First-principles data

compound & symmetry & case & method & remark & result & expt. \\
\hline
Ni$_2$SnBi & P$\bar{6}$m2, no. 187 & at 8 GPa & DFT (PBEsol) & - & DOS within ~0.4 eV of E$_F$ 0.501 states/eV per atom & - \\
Ga$_2$PAs & Cmm2, no. 35 & -3% uniaxial strain along [100] & DFT (PBEsol) & - & longest center-to-vertex distance in the As coordination polyhedron 2.443 Å; average lateral strain 0.686 % & - \\
TaNbO$_5$ & Pmn2$_1$, no. 31 & +3% uniaxial strain along [001] & PET-MAD-S 1.6 (machine-learned potential) & - & cell volume per atom 14 A^3/atom & - \\
Li$_5$Sb & R32, no. 155 & +0.8% biaxial strain in the (0001) plane & PET-MAD-S 1.6 (machine-learned potential) & - & cell volume per atom 18 A^3/atom & - \\
1T-TiTe2 & P-3m1 & - & PBE+D3(BJ) & - & cell volume per atom 25 A^3/atom & volume = 26.76 Å³/atom (diffraction) \\
Hg₃SSeTe & Imm2 & - & Stillinger-Weber (force field) & without LO-TO splitting & highest optical phonon frequency at Γ 333 cm-1 & - \\
GeSSe & - & freestanding sheet & HSE06 hybrid DFT & doubtful & E$_{vac}$ − E$_{CBM}$ 5.7 eV & - \\
CaCoNiAs$_2$ & I$\bar{4}$m2, no. 119 & +2% biaxial strain in the (110) plane, other dimensions held & MACE-MPA-0 (machine-learned potential) & - & strain energy per atom 5.456 meV/atom; average in-plane stress (tensile positive) 2.449 GPa & - \\